Calculated properties

MoSi2-type Ti2Pd by LAK => density of states within about 0.2 eV of the Fermi energy 0.583 states/eV per atom, mean Fermi speed 4.560 10⁵ m/s
BiAgSe2 [P-421m] by DFT-PBEsol => VRH shear modulus G 16.46 GPa, E_Hill 44.66 GPa, elastic tensor component C11 76.72 GPa, elastic tensor component C12 54.98 GPa, elastic tensor component C13 43.39 GPa
K3Mg2F7 [No. 139] by HLE17 => theoretical energy band gap 8.86 eV
Ga2Al2BAs5 [No. 160], uniaxial strain ε = -1.2% along [0001] by GFN1-xTB (tight binding) => strain energy 1.148 meV per atom, uniaxial stress (+ tensile, − compressive) -1.471 GPa
LaY3Hf4O14 [No. 166] by DFT-HSE06 => theoretical energy band gap 5.22 eV
MgZn3S2Se2 [Fmm2] by revPBE0 => theoretical energy band gap 3.69 eV
ZrW3 [Immm] by EAM (force field) (remark: without LO-TO splitting) => top zone-centre optical mode 253 1/cm
Pb2SnZr3O9 [No. 123] by DFT-PBEsol => E_f -2.49 eV atom⁻¹
Lu2Si2Se7 [No. 12] by SevenNet-0 (machine-learned potential) => VRH shear modulus G 18.84 GPa, E_Hill 49.48 GPa, ν_VRH 0.313, longitudinal wave speed cL in a polycrystal 3.701 km s⁻¹, polycrystalline shear wave velocity 1.931 km s⁻¹, elastic-constant Debye temperature TD 210.2 K
ordered SnS1.25Te0.75 [No. 156], uniaxial strain ε = +2% along [1-100] by r2SCAN+D3(BJ) => density of states within about 0.4 eV of the Fermi energy 0.235 states/eV per atom, strain energy 2.022 meV per atom, uniaxial stress (+ tensile, − compressive) 1.419 GPa
HfIrSi [No. 189] by MACE-MPA-0 (machine-learned potential) => min. optical phonon freq. at Γ (imag. as negative) 64.12 1/cm
TiCoSi [Pnma], +1% uniaxial strain along [100] by DFT-r2SCAN => cell parameter a 6.160 Å, b-axis length 3.683 Å, lattice constant c 6.805 Å, density 5.802 g/cm^3, average nearest-neighbour interatomic distance 2.381 Å, shortest Ti–X distance (X in the first shell) 2.609 Å [experimental value: TiCoSi (Pnma): a = 6.1 Å (powder, Guinier X-ray diffraction, on the paper's own axes)]
Pb3ZnS4 [No. 123] by DFT-r2SCAN (remark: doubtful) => CBM effective mass 0.29 mₑ
LiLa2FeO6 [No. 148], uniaxial strain ε = -0.75% along [0001] by DFT-PBEsol (remark: not the ground state) => average volume per atom 11.0 A^3/atom
MnNi2 [No. 11], uniaxial strain ε = -3% along [100] by DFT-PBEsol => magnetization M 0.00 μB/atom
ordered Zn0.5Cd0.25Hg0.25Se [No. 121] by DFT-HSE06 => theoretical minimum direct band gap 1.327 eV, hole effective mass mh* harmonically averaged over directions 0.232 mₑ
RuAgF6 [No. 163] by DFT (LDA) => theoretical energy band gap 0.85 eV
Pd3Fe7 [No. 12], NSP calculation by DFT-PBEsol => density of states within about 0.4 eV of the Fermi energy 1.853 states/eV per atom, ΔE relative to the FM-initialized calculation 261.7 meV per Fe atom
Na2Bi2O2SSe [No. 8] by vdW-DF-cx (remark: doubtful: it includes the strain energy of another functional's geometry) => E_f -1.03 eV atom⁻¹
Hf3Ta5N8 [Amm2] by DFT-r2SCAN => elastic-constant Debye temperature TD 542.6 K
alpha-tin(II) selenide [No. 62], +2.4% shear deformation between [100] and [010] by rev-vdW-DF2 => CBM effective mass 0.14 mₑ
Sc4In4Te7Se [R3m] by DFT-PBEsol => cell parameter a 8.124 Å, lattice constant c 24.05 Å, density 5.839 g/cm^3, average nearest-neighbour interatomic distance 2.942 Å
VFe5S8 [No. 6], under biaxial strain of -2.4% in the (001) plane by OFR2 => density of states within about 0.4 eV of the Fermi energy 0.700 states/eV per atom
Co6N [No. 162] by MACE-MPA-0 (machine-learned potential) => min. optical phonon freq. at Γ (imag. as negative) 134.5 1/cm
Rh7Al [No. 225], under biaxial strain of -2.25% in the (001) plane, other dimensions fixed by DFT (LDA) => density of states within about 0.2 eV of the Fermi energy 0.925 states/eV per atom
BaPdZn3 [No. 221], at 6 GPa by WC => density of states within about 0.2 eV of the Fermi energy 0.524 states/eV per atom
ordered Ga0.25Al0.75As0.5P0.5 [No. 6] by DFT-PBEsol => average volume per atom 21.6 A^3/atom
ordered In0.5Ga0.5As [No. 25] by PBEsol+D3 (remark: doubtful) => mean Fermi speed 10.60 10⁵ m/s
Mg4Sc5Ni [No. 123], uniaxial strain ε = +1% along [001] by DFT-PBEsol => density of states within about 0.2 eV of the Fermi energy 1.023 states/eV per atom, strain energy 0.200 meV per atom, uniaxial stress (+ tensile, − compressive) 0.359 GPa
Nb8Ru [I4/mmm], -1% uniaxial strain along [100] by DFT-r2SCAN => average volume per atom 17.3 A^3/atom
C10H4N2S2 [No. 2], under biaxial strain of +1% in the (010) plane, other dimensions fixed by HSE06+D3 (remark: doubtful) => CBM effective mass 2.41 mₑ
Ti2Au4Cd3 [No. 164] by DFT-HSE06 => average volume per atom 18.1 A^3/atom